Simulation summary

We ran HSE06 on ordered Ga0.25Al0.75N (Amm2, orthorhombic) and found that its calculated smallest direct gap is 4.506 eV. As measured, Ga0.25Al0.75N (alloy, wurtzite, P63mc) has a band gap of 5.25 eV (film, 300 K, deep-UV photoluminescence). We ran r²SCAN0 on NiPt3Zr4Ge4 (R3m, rhombohedral) and found that its calculated band gap is 1.92 eV. When In2Cu2Co2TiZr (P-4m2, tetragonal) (+0.8% (110) biaxial strain) is calculated with r2SCAN, the lowest optical phonon at the zone centre (negative if imaginary) is 65.78 cm⁻¹. We ran r2SCAN on Sn3SSe2 (C2/c) (remark: without LO-TO splitting) and found that its top optical phonon is 172 cm-1. We ran HSE06+D3(BJ) on GaSe2 (P-1, triclinic) and found that its calculated band gap is 1.35 eV. We ran r2SCAN on Sn2PbSrO6 (R3, rhombohedral) (uniaxial strain ∥ [0001]: +1.6%, transverse dimensions constant) and found that its lowest optical phonon at the zone centre (negative if imaginary) is 91.68 cm⁻¹, its mean electronic relative permittivity is 4.231, its long-wavelength refractive index (mean over directions) is 2.057 and its birefringence (extraordinary less ordinary index) is -0.037. When Ta5W2 (R-3m) is calculated with EAM (force field), the elastic constant C44 is 78.58 GPa, the Poisson's ratio (Hill average) is 0.325, the longitudinal speed of sound in a polycrystal is 4.387 km/s, the transverse speed of sound in a polycrystal is 2.236 km/s and the elastic Debye temperature is 288.4 K. We ran MACE-MPA-0 (machine-learned potential) on YScIn2N4 (R-3m) and found that its bulk modulus is 136 GPa.